Computed values

compound; space group; system; lab value; functional; remark; result
polar orthorhombic ZrO2; -; +1% biaxial strain in the (010) plane; unstrained ZrO2 (Pca21): volume = 11.28 Å³/atom (diffraction); rigid-ion Morse (force field); -; atomic volume 11.6 Å³/atom
BeHg2Zn2Se5; I-4m2; -; -; PBEsol; -; "harmonic average of the effective mass of holes over crystal directions 0.108 m_0; G_Hill 23.57 GPa; VRH-averaged elastic modulus E 62.69 GPa; elastic constant C11 96.40 GPa; elastic constant C12 32.81 GPa"
Ag5InO4; P2/m; -; -; SevenNet-l3i5 (machine-learned potential); doubtful: it relaxed to a cell whose proportions differ from the given one's by over 8%; enthalpy of formation -0.40 eV per atom
Al2Ga2N3As; Cm; -; -; r2SCAN; -; "crystallographic density D_x 4.826 g/cm^3; mean nearest-neighbor separation 1.998 angstrom; unit-cell parameter a 12.38 angstrom; unit-cell parameter b 3.347 angstrom; c-axis lattice parameter 5.819 angstrom; conventional unit cell angle β 117.7 deg"
Cs2GeCl5I; I4mm; -; -; BEEF-vdW; -; "harmonic average of the effective mass of holes over crystal directions 1.391 m_0; G_Hill 4.94 GPa; VRH-averaged elastic modulus E 12.69 GPa; elastic constant C11 17.98 GPa; elastic constant C12 5.62 GPa"
PbHg2ZnS4; I-42m; on the lattice of CdHg2ZnS4; -; PBEsol; without LO-TO splitting; highest Γ-point phonon frequency 337 1/cm
TaAs2; P-1; -; -; PET-MAD-S 1.6 (machine-learned potential); -; atomic volume 18.1 Å³/atom
CdZn3O4; Amm2; -; CdZn3O4 (alloy, P63mc): band gap = 2.46 eV (film, near-band-edge luminescence); HSE06; -; computed lowest direct band-gap energy E_dir 1.934 eV
CaZrPt2Sn; I-4m2; -; -; PET-OMat-S (machine-learned potential); without LO-TO splitting; highest Γ-point phonon frequency 197 1/cm
Zn3CdAs4P4; P1; -; -; PET-MAD-S 1.6 (machine-learned potential); -; enthalpy of formation -0.14 eV per atom
Co3Zn; P4/mmm; -; -; HSE06; without LO-TO splitting; highest Γ-point phonon frequency 279 1/cm
La3PS2; Immm; -; -; PBEsol; without LO-TO splitting; highest Γ-point phonon frequency 269 1/cm